CrPt4NiP in P4/mmm by PBEsol → transverse wave speed cT in a polycrystalline solid 2.261 km/s, elastic Debye temperature θD 313.2 K
tetragonal La5Ag4Cd in P4/mmm by PET-OMAD-S (machine-learned potential) → elastic tensor component C11 50.04 GPa, elastic tensor component C12 50.32 GPa, elastic tensor component C13 51.97 GPa, elastic tensor component C33 60.90 GPa, elastic tensor component C44 20.34 GPa
CrV2MoO6 in R3, -0.8% biaxial strain in the (0001) plane by PBEsol → net magnetic moment μ 0.06 μ_B/atom
SiBr4 in I-43m, at 2 GPa by HSE06+D3 (remark: doubtful: two programs disagree under rev-vdW-DF2) → electron effective mass m* 0.99 mₑ
orthorhombic InGaAsSb in Pmmn by PBEsol+D3(BJ) (remark: doubtful: it includes the strain energy of another functional's geometry) → E_f -0.02 eV atom⁻¹
monoclinic Mo4SSe3Te4 in Cm, at 6 GPa by r2SCAN+rVV10 → average volume per atom 20.7 Å3/atom
monoclinic K2Li4Ac2BiSb3 in Cm by PBEsol → average volume per atom 29.8 Å3/atom
monoclinic BaMg2AsBi in Cm, Cm order with 61% unlike pairs by r2SCAN (remark: doubtful) → electron effective mass m* 0.36 mₑ
tetragonal GdCoPb5 in P4/mmm by SevenNet-l3i5 (machine-learned potential) → average volume per atom 26.9 Å3/atom
orthorhombic Al5N3PAs in Imm2 by HSE06 → computed energy band gap 0.52 eV
cubic PbSnS3 in Pm-3m, at 12 GPa by vdW-DF-cx → average volume per atom 22.0 Å3/atom
orthorhombic Sc2CrAuC in Cmmm, spins parallel by LDA → net magnetic moment μ 0.31 μ_B/atom
orthorhombic Na2CuBr4 in Cmmm by HSEsol → maximum spin magnetic moment on a single atom 0.595 μB
rhombohedral Ge4TeF6 in R3 by GLLB-SC (remark: doubtful) → hole eff. mass (directional harmonic avg.) 0.476 mₑ
Ba2MnN3 in P-1 by WC (remark: doubtful: it includes the strain energy of another functional's geometry) → E_f -1.12 eV atom⁻¹
orthorhombic Cr2Ir in Cmcm by r2SCAN → average volume per atom 12.5 Å3/atom
rhombohedral Zr3MoSe6 in R-3 by N12 → DOS near EF (about ±0.2 eV) 0.525 states/eV per atom, spin polarization P close to the Fermi level -13.96 %, maximum spin magnetic moment on a single atom 0.865 μB
tetragonal NbMoO5 in P4/nmm by PBEsol → average volume per atom 13.9 Å3/atom
triclinic CaZrSiGeO7 in P1 by TPSS (remark: doubtful: it includes the strain energy of another functional's geometry) → E_f -2.80 eV atom⁻¹
tetragonal UAs2 in P4/nmm by r2SCAN (remark: doubtful) → average volume per atom 22.0 Å3/atom; vs experiment: volume 21.15 Å³/atom (diffraction)
rhombohedral Mg3ZnV2O8 in R-3m, +2.4% uniaxial strain along [0001] by PBEsol → net magnetic moment μ 0.14 μ_B/atom
triclinic C9H4Cl3IO in P-1, at 1.5 GPa by HSE06+D3(BJ) (remark: doubtful) → electron effective mass m* 2.08 mₑ
orthorhombic CdMg4S2Se3 in Imm2 by r2SCAN → average volume per atom 25.3 Å3/atom
beta-FeSi2 by r2SCAN → a-axis length 9.814 Å, lattice constant b 7.704 Å, cell parameter along the c axis 7.755 Å, ρ 5.075 g/cc, ⟨dNN⟩ 2.310 Å, minimum pair distance r_min around Fe sites 2.309 Å; vs experiment: a = 9.863, b = 7.791, c = 7.833 Å (diffraction, on the paper's own axes), density 4.9 g/cm³ (300 K)